{"compound": "Ag1 Ga1 Mg2 O4", "space_group": "I4̄2m, tetragonal", "method": "DFT (r2SCAN)", "mean atomic volume [A^3/atom]": 13}
{"compound": "B2Al2N3As", "space_group": "Pmm2", "method": "hybrid DFT (HSE06)", "mean atomic volume [A^3/atom]": 10}
{"compound": "tetragonal SiS₂", "method": "DFT-LDA", "mean atomic volume [A^3/atom]": 21, "observed": "volume 21.34 Å³/atom (diffraction)"}
{"compound": "Fr4ZnP2", "space_group": "R-3m", "method": "DFT (PBEsol)", "mean atomic volume [A^3/atom]": 43}